Calculated properties

crystal, symmetry, experiment, method, remark, atomic volume [Å³ per atom]
Be3HgSe4, P-43m, -, hybrid DFT (HSE06), -, 19.9
MnHf₃Sc₃TeSe, P6̄, -, r2SCAN+rVV10, doubtful, 20.4
CuF3, C2/m, -, HSE06+D3, -, 12.5
In₃Al₃PAs₅, P1, -, PET-OMAD-S+D3(BJ) (machine-learned potential), -, 24.2
GaInSeTe, P3m1, -, rVV10, doubtful: it relaxed to a cell whose proportions differ from the given one's by over 8%, 31.0
GaAl₂PAs₂, Imm2, -, DFT (PBEsol), -, 22.0
PtNbGe, Pnma, -, DFT-LDA, -, 15.6
ZnMgCo₄Sc₂, Amm2, -, hybrid DFT (HSE06), -, 13.5
PbZnCu₂S₄, Pmn2₁, -, DFT (r2SCAN), -, 20.6
ordered MoS₀.₅Se₁.₅, Pmn2₁, -, SCAN+rVV10, -, 19.9
PtV₂Mn₃C₂, Cm, -, r2SCAN+rVV10, doubtful, 11.1
Cu₃Ni₂Hf, P6/mmm, -, DFT (PBEsol), -, 12.8
CrW₄V₅, P4/mmm, -, PET-OMat-S (machine-learned potential), -, 14.2
AgK₂Cs₃Sb₂, C2/m, -, DFT (r2SCAN), -, 41.9
BiSnAu, R3, -, DFT (r2SCAN), -, 27.0
AlIn₄N₂As₃, R3m, -, PET-OMat-S (machine-learned potential), -, 22.5
PrBa₂SbO₆, R3̄, -, DFT (r2SCAN), -, 15.8
Cd₂Zn₂HgSTe₄, C2, -, DFT (PBEsol), -, 29.4
barium tungsten oxide, P2₁/m, -, DFT (PBEsol), -, 14.5
Pt₂Rh₅, I4/mmm, -, SevenNet-0 (machine-learned potential), -, 14.6
PbMoO₄, I4₁md, PbMoO4 (I41/a): volume = 14.90 Å³/atom (diffraction), DFT (PBEsol), -, 14.1
ScSbO₄, P2₁/c, -, DFT (PBEsol), -, 11.8
HgCdTeS, Cc, -, DFT (r2SCAN), -, 30.3
Sr2Fe2OSe2F2, I4/mmm, -, DFT (PBEsol), -, 16.6
BaVS3, C2221, volume = 21.73 Å³/atom (diffraction), MACE-MPA-0 (machine-learned potential), -, 22.1
Sn₂Ge₂SeSTe₂, Pm, -, rev-vdW-DF2, -, 27.0
potassium lanthanum sulfide, R3̄m, "volume = 28.79 Å³/atom (300 K, diffraction)", CHGNet 0.3.0 (machine-learned potential), -, 29.5
Ga₃SiCP₂N, Pm, -, DFT (PBEsol), -, 14.9
Ge₂Mg₂Se₃Te, Cm, -, DFT (r2SCAN), -, 23.5
PdMoV, P4/nmm, -, DFT (PBEsol), -, 14.3
AuCu₂Pt₂Ba, Cccm, -, DFT-LDA, -, 17.9
K2NiF4-type VSr₂O₄, -, volume = 13.22 Å³/atom (diffraction), PET-OMat-S (machine-learned potential), -, 13.9